Computed values

When orthorhombic ordered Cd0.75Zn0.25Te0.5Se0.5 [No. 38] (uniaxial strain ε = -1.2% along [001]) is calculated with GLLB-SC, the orientationally averaged effective hole mass (harmonic average) is 0.210 m_e.

We ran PBE on NaLuPd6O8 [Pm-3] and found that its cell volume per atom is 12.3 A^3/atom.

We ran MACE-MPA-0+D3(BJ) (machine-learned potential) on La2ZnSiO6 [P4/mmm] and found that its C44 is 76.78 GPa, its ν_VRH is 0.284, its longitudinal acoustic velocity (polycrystalline average) is 6.707 km s⁻¹, its shear sound speed (polycrystalline) is 3.685 km s⁻¹ and its Θ_D (elastic) is 545.2 K.

We ran PBEsol on tetragonal KLaMg2O4 [No. 123] ((001) plane strained biaxially by +3%) and found that its unit cell dimension a is 4.156 Å, its c-axis lattice parameter is 7.050 Å, its density is 3.962 g/cm3, its mean nearest-neighbor separation is 2.246 Å, its distance from magnesium to the closest atom in its first coordination shell is 2.084 Å and its longest Mg–X distance (X = first-shell neighbor) is 2.084 Å.

When trigonal ZrTaWC3 [No. 164] (uniaxial strain ε = -0.8% along [1-100]) is calculated with PET-MAD-S 1.6 (machine-learned potential), the cell volume per atom is 11.4 A^3/atom.

We ran MACE-MPA-0 (machine-learned potential) on rhombohedral TaCu [No. 166] and found that its formation energy is 0.25 eV atom⁻¹.

When Pt [Fm-3m] is calculated with PBEsol, the cell volume per atom is 15.0 A^3/atom. Measurements on it find a volume of 15.08 Å³/atom (diffraction).

We ran MACE-MPA-0 (machine-learned potential) on Eu2SnTiO6 [P4/mmm] and found that its cell volume per atom is 13.1 A^3/atom.

We ran PBEsol on cubic CaSO4 (calcium sulfate) [No. 216] and found that its theoretical band gap E_g is 5.18 eV.

We ran PBEsol on rhombohedral Lu4ScGaAl2O12 [No. 146] (uniaxial strain ε = +2.4% along [1-100]) and found that its c-axis lattice parameter is 27.82 Å, its density is 7.643 g/cm3, its mean nearest-neighbor separation is 2.000 Å, its distance from oxygen to the closest atom in its first coordination shell is 1.921 Å, its longest O–X distance (X = first-shell neighbor) is 2.331 Å and its average lateral strain is -0.804 %.

We ran PBE on rock-salt sodium fluoride [No. 225] and found that its cell volume per atom is 13.0 A^3/atom. In experiments on NaF (Fm-3m), the volume is 12.44 Å³/atom (303 K, diffraction).

When tetragonal RhAuPb4 [No. 97] (under uniaxial strain of +1.6% in the [110] direction, other dimensions fixed) is calculated with PBEsol, the N(E) within ~0.2 eV of E_F is 0.533 states/eV per atom, the E_strain is 1.902 meV per atom and the uniaxial stress σ (positive in tension) is 1.649 GPa.

We ran LDA on rhombohedral PbSiC2 [No. 160] and found that its bulk modulus K is 147 GPa.

We ran LDA on Mn3FeNi12 [P4/mmm] and found that its N(E) within ~0.4 eV of E_F is 1.051 states/eV per atom, its spin polarisation in the vicinity of the Fermi level is 11.47 % and its highest spin magnetic moment among all atomic sites is 2.810 Bohr magnetons.

When rhombohedral Au2In3Sn [No. 166] (ordered, space group R-3m, 50% unlike pairs) is calculated with r2SCAN+SOC, the N(E) within ~0.4 eV of E_F is 0.307 states/eV per atom.

We ran PBE+D3(BJ) on rock-salt LiCl [Fm-3m] and found that its static dielectric constant ε_0 is 11.0. As measured, it has a static permittivity of 10.62.

We ran PET-OMAD-S (machine-learned potential) on orthorhombic Hf2NbCN2 [No. 44] and found that its Hill shear modulus is 159.1 GPa, its Young's modulus E in the Hill approximation is 397.0 GPa, its ν_VRH is 0.248, its longitudinal acoustic velocity (polycrystalline average) is 6.300 km s⁻¹, its shear sound speed (polycrystalline) is 3.648 km s⁻¹ and its Θ_D (elastic) is 536.5 K.

We ran PET-MAD-S 1.6 (machine-learned potential) on monoclinic ordered Sn0.3125Si0.6875 [No. 6] and found that its Hill shear modulus is 37.83 GPa, its Young's modulus E in the Hill approximation is 95.51 GPa, its ν_VRH is 0.263, its Vickers hardness (empirical model) is 5.712 GPa, its longitudinal acoustic velocity (polycrystalline average) is 5.521 km s⁻¹ and its shear sound speed (polycrystalline) is 3.133 km s⁻¹.

When tetragonal Sr2SnTiO6 [No. 123] is calculated with PBEsol, the formation energy is -2.75 eV atom⁻¹.

When tetragonal ordered Zr0.75Ti0.25O2 [No. 121] ((001) plane strained biaxially by +2%) is calculated with PBE, the cell volume per atom is 11.6 A^3/atom.

We ran PBEsol on tetragonal Ta2NbC2Si [No. 107] and found that its N(E) within ~0.2 eV of E_F is 0.289 states/eV per atom, its direction-averaged Drude plasma frequency is 2.797 eV, its ab-plane unscreened plasma frequency is 3.311 eV, its ω_p ∥ c is 1.240 eV, its orientation-averaged ρλ product is 25.60 10⁻¹⁶ Ω m² and its resistivity–mean free path product in the basal plane is 19.47 10⁻¹⁶ Ω m².

When orthorhombic PbGe2SiO8 [No. 65] is calculated with PBEsol, the wavenumber of the lowest-lying optical phonon at the Brillouin zone centre (negative if imaginary) is 97.08 cm^-1.

We ran MACE-MPA-0 (machine-learned potential) on trigonal LaAlO3 (lanthanum aluminate) [No. 156] and found that its cell volume per atom is 12.8 A^3/atom. Measurements on LaAlO3 (Pm-3m) find a volume of 11.11 Å³/atom (diffraction).

When orthorhombic H2MnFeO4 [No. 26] is calculated with PBEsol, the magnetic moment is 0.13 μB/atom.

When tetragonal ordered SrZr0.5Ti0.5O3 [No. 87] (uniaxial strain ε = -1.5% along [110]) is calculated with r2SCAN, the E_strain is 2.649 meV per atom and the uniaxial stress σ (positive in tension) is -4.181 GPa.

We ran revPBE on monoclinic NiAs2 (nickel diarsenide) [No. 15] (uniaxial strain ε = +3% along [001]) (remark: doubtful: the gap is so narrow that the bands may be crossed or inverted) and found that its theoretical minimum vertical band gap is 0.231 eV. As measured, unstrained NiAs2 (β, rammelsbergite, marcasite type, Pnnm) has a band gap of 0.05 eV (ceramic, thermal gap, approximate, from data at 400-500 K, resistivity vs temperature).

When Sn2CS [P63/mmc] is calculated with PBE, the N(E) within ~0.2 eV of E_F is 0.317 states/eV per atom.

When cubic Cs2CuF6 [No. 225] ((001) plane strained biaxially by -1.5%) is calculated with PET-OMat-S (machine-learned potential), the E_strain is -0.256 meV per atom and the average in-plane stress (σ_xx + σ_yy)/2 (tensile > 0) is -0.025 GPa.

When wurtzite gallium phosphide [No. 186] ((0001) plane strained biaxially by +1.5%) is calculated with r2SCAN, the orientationally averaged effective hole mass (harmonic average) is 0.285 m_e, the E_strain is 5.865 meV per atom and the average in-plane stress (σ_xx + σ_yy)/2 (tensile > 0) is 3.010 GPa. In the lab, unstrained GaP (F-43m) shows a hole mass of 0.67 m_e (300 K).

We ran r2SCAN+D4 on rhombohedral antimony selenide and found that its cell volume per atom is 27.3 A^3/atom. In experiments on Sb2Se3 (Pnma), the volume is 27.09 Å³/atom (diffraction).

We ran PBEsol on orthorhombic Fe2Pt3Ni3 [No. 47] and found that its unit cell dimension a is 3.631 Å, its lattice constant b is 3.734 Å, its c-axis lattice parameter is 7.419 Å, its density is 14.41 g/cm3 and its mean nearest-neighbor separation is 2.557 Å.

We ran r2SCAN on orthorhombic ZnInAlO4 [No. 74] (shear strain of +2.25% between the [100] and [001] directions) and found that its electron band mass is 0.28 m_e.